First-principles data

Task: estimate the r²SCAN result for monoclinic PbSn4GeTe6 (space group C2/m).
Answer: lattice parameter a 23.19 angstrom, unit cell dimension b 4.478 angstrom, lattice parameter c 7.795 angstrom, ρ 6.612 g cm⁻³, average nearest-neighbour interatomic distance 3.114 angstrom and conventional unit cell angle β 109.4 degrees

Q: What does PBE+D3(BJ) give for monoclinic selenium (space group C2/m) (remark: doubtful: the k-mesh, or the interpolation on it, may be too coarse)?
A: The DOS within ~0.2 eV of EF is 0.173 states/eV per atom and the mean magnitude of the group velocity on the Fermi surface is 5.888 10⁵ m/s.

Task: estimate the GGA-PBE result for monoclinic NbTiVO6 (space group Cm) (+1.5% biaxial strain in the (001) plane).
Answer: volume 11.9 Å³/atom

Task: estimate the BKS (force field) result for coesite (silicon dioxide) (+0.75% biaxial strain in the (001) plane).
Answer: energy relative to the unstrained structure 0.914 meV atom⁻¹ and mean in-plane stress σ∥ (positive = tensile) 1.718 GPa

Task: estimate the SevenNet-0 (machine-learned potential) result for trigonal ZnMgAsF (space group P3m1).
Answer: lowest ω_opt(Γ) (< 0 if imaginary) -82.97 cm⁻¹

Task: estimate the WC result for trigonal Mn2EuP2 (space group P-3m1).
Answer: net spin moment 2.07 Bohr magnetons per atom

Task: estimate the SevenNet-0 (machine-learned potential) result for Cu3Ga2AlO6 (space group C2/m) (remark: without LO-TO splitting).
Answer: highest-frequency Γ mode without LO–TO splitting 679 cm⁻¹

Task: estimate the SevenNet-0 (machine-learned potential) result for cubic NGO (space group Pm-3m).
Answer: volume 11.7 Å³/atom
In the lab, NdGaO3 (Pnma) shows a volume of 11.44 Å³/atom (diffraction).

Q: What does GGA-PBEsol give for monoclinic CrKAs2O7 (space group C2) (-1.5% biaxial strain in the (001) plane) (remark: doubtful: the cells may differ in a second way, such as a distortion that only some of them made, so their differences needn't come from the stated change)?
A: The largest local magnetic moment (spin contribution) is 2.759 Bohr magnetons, the energy relative to the unstrained structure is 2.135 meV atom⁻¹ and the mean in-plane stress σ∥ (positive = tensile) is -0.775 GPa.

Task: estimate the MACE-MPA-0 (machine-learned potential) result for tetragonal Nb2Ta2HfN5 (space group I4mm) (+0.8% biaxial strain in the (001) plane).
Answer: volume 11.2 Å³/atom

Q: What does PET-OMAD-S (machine-learned potential) give for RuPt (space group P4/mmm) (-0.8% biaxial strain in the (001) plane)?
A: The volume is 14.0 Å³/atom.

Task: estimate the GGA-PBEsol result for NbMn2Al (space group Fm-3m) (+1% biaxial strain in the (001) plane, other dimensions held).
Answer: DOS within ~0.2 eV of EF 0.789 states/eV per atom, mean magnitude of the group velocity on the Fermi surface 2.218 10⁵ m/s, spin polarisation near the Fermi level -96.22 % and largest local magnetic moment (spin contribution) 1.156 Bohr magnetons

Task: estimate the GGA-PBEsol result for PbSrTi2O6 (space group Fm-3m) (+1% uniaxial strain along [001]).
Answer: energy relative to the unstrained structure 0.901 meV atom⁻¹ and σ (uniaxial, tension positive) 2.599 GPa

Task: estimate the PET-OMat-S (machine-learned potential) result for orthorhombic SnCoCuAg (space group Pmm2).
Answer: lowest ω_opt(Γ) (< 0 if imaginary) 64.43 cm⁻¹

Task: estimate the SevenNet-0 (machine-learned potential) result for orthorhombic Ti2ZrPb3O9 (space group Cmmm) (remark: without LO-TO splitting).
Answer: highest-frequency Γ mode without LO–TO splitting 784 cm⁻¹

Q: What does EAM (force field) give for CuZr (space group Cm) (+1% biaxial strain in the (010) plane) (remark: doubtful: it relaxed to a cell whose proportions differ from the given one's by over 8%)?
A: The energy relative to the unstrained structure is 1.736 meV atom⁻¹ and the mean in-plane stress σ∥ (positive = tensile) is 1.509 GPa.

Task: estimate the GFN1-xTB (tight binding) result for monoclinic GeSi2N4 (space group Cc) (+0.5% biaxial strain in the (010) plane).
Answer: energy relative to the unstrained structure 0.549 meV atom⁻¹ and mean in-plane stress σ∥ (positive = tensile) 1.660 GPa

Q: What does SevenNet-l3i5 (machine-learned potential) give for tetragonal SnTiSrBaO6 (space group I-4) (remark: without LO-TO splitting)?
A: The highest-frequency Γ mode without LO–TO splitting is 757 cm⁻¹.

Q: What does revPBE give for La2MgGe3Si3 (space group Amm2)?
A: The volume is 22.9 Å³/atom.

Q: What does LDA give for wurtzite InP (space group P63mc) (remark: without LO-TO splitting)?
A: The highest-frequency Γ mode without LO–TO splitting is 334 cm⁻¹.
Experiment gives InP (zincblende, F-43m) a highest zone-centre phonon of 308.2 cm⁻¹ (4.2 K, quoted from earlier work).

Task: estimate the MACE-MPA-0 (machine-learned potential) result for rhombohedral AlB3N2P2 (space group R3m).
Answer: lowest ω_opt(Γ) (< 0 if imaginary) 133.2 cm⁻¹

Q: What does MACE-MPA-0 (machine-learned potential) give for La2TiAl3O9 (space group Cmmm) (remark: without LO-TO splitting)?
A: The highest-frequency Γ mode without LO–TO splitting is 783 cm⁻¹.

Q: What does LDA give for spinel CdY2S4 (space group Fd-3m) (at 1.5 GPa)?
A: The volume is 23.5 Å³/atom.

Task: estimate the r2SCAN+rVV10 result for monoclinic Th2N2BrCl (space group P21/m) (+3% biaxial strain in the (001) plane, other dimensions held).
Answer: energy relative to the unstrained structure 18.73 meV atom⁻¹ and mean in-plane stress σ∥ (positive = tensile) 4.546 GPa

Q: What does GFN1-xTB (tight binding) give for hexagonal MoSSe (space group P-6m2) (remark: doubtful: it relaxed to a cell whose proportions differ from the given one's by over 8%)?
A: The Voigt–Reuss–Hill shear modulus is 23.45 GPa, the Young's modulus (Voigt–Reuss–Hill average) is 60.62 GPa, the elastic constant C11 is 137.1 GPa, the elastic constant C12 is 35.49 GPa and the elastic constant C13 is 9.47 GPa.

Q: What does GGA-PBE give for monoclinic ZrHfSi4 (space group P2/c)?
A: The formation energy per atom is -0.55 eV atom⁻¹.

Q: What does PBE0@PBE give for hexagonal Zn3LuPAs2 (space group P-6m2) (-0.5% uniaxial strain along [0001])?
A: The calculated bandgap is 2.25 eV.

Q: What does GGA-PBEsol give for orthorhombic strontium hafnate (space group Cmcm)?
A: The formation energy per atom is -3.49 eV atom⁻¹.
Experimentally, SrHfO3 (Pnma) has a formation enthalpy of -1784 kJ/mol (298 K, Kubaschewski's thermochemical tables).

Q: What does rVV10 give for 2H-WS2 (space group P63/mmc) (-2.25% uniaxial strain along [11-20], other dimensions held)?
A: The harmonic mean of the directional hole effective masses is 0.709 m₀, the energy relative to the unstrained structure is 7.199 meV atom⁻¹ and the σ (uniaxial, tension positive) is -5.579 GPa.
When WS2 (single layer, P63/mmc) is measured, the hole mass is 0.39 m_e (monolayer, film, 300 K, parabolic fit of ARPES bands).

Q: What does HSE06@PBE give for a sheet of indium monosulfide?
A: The electron affinity (EA) is 4.15 eV.

Q: What does MACE-MPA-0 (machine-learned potential) give for CuAuO2 (space group P-3m1) (remark: without LO-TO splitting)?
A: The highest-frequency Γ mode without LO–TO splitting is 436 cm⁻¹.

Q: What does GGA-PBEsol give for RuSi (space group Fm-3m) (remark: doubtful: it includes the strain energy of another functional's geometry)?
A: The energy difference ΔE with respect to the P213 phase is 687.8 meV atom⁻¹.